hexagonal ordered TiTe0.25S0.75 (P-6m2) by PET-MAD-S 1.6 (machine-learned potential) => heat of formation -1.35 eV per atom
Fe3NiP2 (Pmn21) by r²SCAN (remark: doubtful: it includes the strain energy of another functional's geometry) => heat of formation -0.36 eV per atom
TiZrO4 (P21) by SevenNet-l3i5 (machine-learned potential) => heat of formation -3.14 eV per atom; vs expt.: TiZrO4 (alloy, Pbcn): formation enthalpy -2024 kJ/mol (298 K, oxide-melt solution calorimetry)
hexagonal TiNiCd (P-62m) by LDA (remark: doubtful: it includes the strain energy of another functional's geometry) => heat of formation -0.11 eV per atom
alpha-gallium orthoarsenate by GGA-PBEsol => heat of formation -1.53 eV per atom; vs expt.: formation enthalpy -240.6 kcal/mol, or -1.739 eV/atom (298 K)
cubic ordered PbTe0.25Se0.75 (Pm-3m) by PET-OMAD-S (machine-learned potential) => heat of formation -0.47 eV per atom
rhombohedral Ga7AsP3Sb3 (R3) by GGA-PBEsol (remark: doubtful: it includes the strain energy of another functional's geometry) => heat of formation -0.22 eV per atom
tetragonal TaNbN (P4/nmm) by LDA (remark: doubtful: it includes the strain energy of another functional's geometry) => heat of formation -0.96 eV per atom
WMoTe4 (Pmn21) by LDA (remark: doubtful: it includes the strain energy of another functional's geometry) => heat of formation -0.19 eV per atom
cubic silver(I) phosphate by GGA-PBE => heat of formation -1.07 eV per atom; vs expt.: formation enthalpy -990 kJ/mol (cubic, 298 K)
Hf2ZrTiO8 (Pm) by GGA-PBEsol => heat of formation -3.45 eV per atom
NiZnAl4 (I422) by r²SCAN+rVV10 (remark: doubtful: it includes the strain energy of another functional's geometry) => heat of formation -0.21 eV per atom